Calculated properties

We ran SevenNet-l3i5 (machine-learned potential) on ordered Zr0.5Ti0.5N in P-3m1 and found that its mean atomic volume is 11.4 Å3/atom.
We ran DFT-PBEsol on B5P3Sb2 in R3m and found that its E_f is 0.05 eV/atom.
We ran PBE+D3(BJ) on ZrPt3Se8 in C2/m (+1.5% uniaxial strain along [001]) and found that its mean atomic volume is 21.4 Å3/atom.
As measured, PbTiO3 (P4mm) has a volume of 12.66 Å³/atom (90 K, diffraction). We ran LDA+U on cubic PbTiO3 in Pm-3m (Pmmm initial structure) and found that its mean atomic volume is 11.9 Å3/atom.
When NbNBr in Pmn21 is calculated with rev-vdW-DF2, the mean atomic volume is 21.3 Å3/atom.
When ScInSi2O7 in C2 is calculated with DFT-PBEsol, the lattice parameter along the a axis is 6.572 angstrom, the lattice constant b is 8.582 angstrom, the unit cell dimension c is 4.727 angstrom, the calculated density is 4.187 g cm⁻³, the average nearest-neighbour interatomic distance is 1.726 angstrom and the β angle of the conventional unit cell is 102.7 degrees.
Experimentally, unstrained ZrO2 (P21/c) has a volume of 11.73 Å³/atom (298 K, diffraction). When monoclinic ZrO2 (+2% [001] uniaxial strain) is calculated with DFT-PBEsol, the mean atomic volume is 11.8 Å3/atom.
We ran PET-OMat-S+D3(BJ) (machine-learned potential) on Pb3HgSe4 in Pm and found that its mean atomic volume is 33.8 Å3/atom.